We ran PET-OMat-S (machine-learned potential) on Mn3Co (Pmmn) and found that its bulk modulus K is 162 GPa. We ran DFT (PBEsol) on Au2In3 (P-3m1) and found that its E_f is -0.2 eV per atom. When Nb2MoRu4Ag (P4/mmm) is calculated with PET-MAD-S 1.6 (machine-learned potential), the mean atomic volume is 15 Å^3/atom. When orthorhombic TiCl2I2 (Cmmm) is calculated with RPA@r2SCAN, the E_f is -1.3 eV per atom. When Sr3CaCuAgSb2 (Pmm2) (1 + 1 superlattice) is calculated with DFT (PBEsol) (remark: doubtful: the gap is so narrow that the bands may be crossed or inverted), the calculated VBM–CBM gap is 0.0 eV. We ran DFT (r2SCAN) on orthorhombic MoAsP (Pca21) ((2,2) superlattice) and found that its avg. distance from P to its 4 NNs is 2.433 Å. When tetragonal intermetallic Pd2AlCu (P4/mmm) ((1,1) superlattice) is calculated with hybrid DFT (HSE06), the electronic density of states near the Fermi level (within about 0.4 eV) is 0.179 states/eV per atom. We ran DFT (PBEsol) on monoclinic CuAgAlFeS4 (P2) ((2,2) superlattice) (remark: not the ground state) and found that its electronic density of states near the Fermi level (within about 0.4 eV) is 0.473 states/eV per atom, its DOS spin polarization near EF is -12.09 % and its largest single-site spin moment (m_max) is 3.296 μB. When orthorhombic manganese iron lead germanide (Mn4Fe2Pb3Ge3) (Pmma) ((2,2) superlattice) is calculated with DFT (r2SCAN), the electronic density of states near the Fermi level (within about 0.4 eV) is 0.541 states/eV per atom, the DOS spin polarization near EF is 3.30 % and the largest single-site spin moment (m_max) is 3.086 μB. When BaSrAg4Pd2 (C2/m) (2 + 2 superlattice) is calculated with DFT (r2SCAN), the calculated VBM–CBM gap is 0.0 eV. When monoclinic Ba2SrMgSe2S2 (P2/m) ((2,2) superlattice) is calculated with hybrid DFT (HSE06), the electron effective mass is 0.44 m0. We ran hybrid DFT (HSE06) on tetragonal ordered Mg0.5Hg0.5S (I-42d) and found that its mean atomic volume is 24 Å^3/atom. We ran DFT (r2SCAN) on trigonal InAl2NAs2 (P3m1) and found that its R(589 nm) is 26.30 %, its index of refraction n for 589 nm light is 3.075, its extinction coefficient at 589 nm is 0.290, its index of refraction n for 193 nm light is 1.766 and its extinction coefficient at 193 nm is 2.247. We ran PET-OMAD-S (machine-learned potential) on trigonal titanium zinc gallium nitride (Ti4ZnGaN2) (P-3m1) ((2,2) superlattice) and found that its GH is 87.82 GPa, its Young's modulus (Voigt–Reuss–Hill average) is 218.6 GPa, its VRH Poisson's ratio is 0.245, its isotropic aggregate VP is 6.683 km s⁻¹, its speed of sound (shear waves, polycrystal) is 3.885 km s⁻¹ and its θD from elastic constants is 550.8 K. When monoclinic lanthanum lutetium oxide (P2/m) ((1,1) superlattice) is calculated with MACE-MPA-0 (machine-learned potential), the mean atomic volume is 15 Å^3/atom. When orthorhombic intermetallic MgFePdPt (Pmmm) ((1,1) superlattice) is calculated with DFT (PBEsol), the magnetic moment is 0.9 Bohr magnetons per atom. We ran DFT (PBEsol) on MgTe (Fm-3m) (remark: doubtful: two programs disagree under PBEsol) and found that its mean atomic volume is 26 Å^3/atom. Experimentally, MgTe (P63mc) has a volume of 32.42 Å³/atom (diffraction). When TaSeS (R3m) (4 + 4 superlattice) is calculated with r2SCAN+D3(BJ), the mean atomic volume is 21 Å^3/atom. When B8 barium oxide is calculated with DFT (r2SCAN), the mean atomic volume is 21 Å^3/atom. When orthorhombic intermetallic Li2Au2Ni (Pmmn) ((2,2) superlattice) is calculated with BEEF-vdW (remark: doubtful: the average over energy may be far from the value at the Fermi level itself, and can even change the other way), the electronic density of states near the Fermi level (within about 0.4 eV) is 0.618 states/eV per atom. When Cu3Ni3C2 (R32) (1 + 1 superlattice) is calculated with r2SCAN+rVV10 (remark: doubtful: it includes the strain energy of another functional's geometry), the E_f is 0.3 eV per atom. When cubic thulium platinum antimonide (TmPtSb) (F-43m) is calculated with PBEsol+U (remark: doubtful: the run may have ended in a false, metastable or unconverged electronic or spin state), the electronic density of states near the Fermi level (within about 0.4 eV) is 1.711 states/eV per atom, the DOS spin polarization near EF is -81.11 % and the largest single-site spin moment (m_max) is 1.648 μB. When orthorhombic W4B3C3 (Amm2) ((1,1) superlattice) is calculated with DFT (PBEsol) (remark: doubtful: the cells may differ in a second way, such as a distortion that only some of them made, so their differences needn't come from the stated change), the electronic density of states near the Fermi level (within about 0.4 eV) is 0.368 states/eV per atom. When orthorhombic intermetallic Ta3FeNi (Cmme) ((2,2) superlattice) is calculated with DFT (PBEsol), the electronic density of states near the Fermi level (within about 0.4 eV) is 0.857 states/eV per atom, the DOS spin polarization near EF is -8.28 % and the largest single-site spin moment (m_max) is 1.761 μB. We ran DFT (LDA) on monoclinic ordered Ba0.5Sr0.5C2 (Cm) ((1,1) superlattice) (remark: doubtful) and found that its direction-averaged hole mass mh (harmonic mean) is 2.602 m0. When tetragonal intermetallic Ti2RhAu3 (P4mm) is calculated with PET-OMat-S (machine-learned potential), the E_f is -0.5 eV per atom. When trigonal Zr3Ti3CN2 (P31m) ((1,1) superlattice) is calculated with MACE-MPA-0 (machine-learned potential), the E_f is -1.0 eV per atom. When Ag4InGa (C2/m) (2 + 2 superlattice) is calculated with r2SCAN+SOC, the calculated VBM–CBM gap is 0.0 eV. We ran hybrid DFT (HSE06) on monoclinic iridium platinum silicide (IrPtSi2) (P21/c) ((2,2) superlattice) and found that its E_f is -0.9 eV per atom. When orthorhombic intermetallic RhPt2Al2 (Cmmm) is calculated with WC (remark: doubtful: it includes the strain energy of another functional's geometry), the E_f is -0.9 eV per atom. We ran MS-B86bl on TiWRu6Al4 (Pmmm) (1 + 1 superlattice) (remark: doubtful: it includes the strain energy of another functional's geometry) and found that its E_f is -0.7 eV per atom. When Mo2AlN (P-6m2) is calculated with DFT (r2SCAN), the mean atomic volume is 13 Å^3/atom.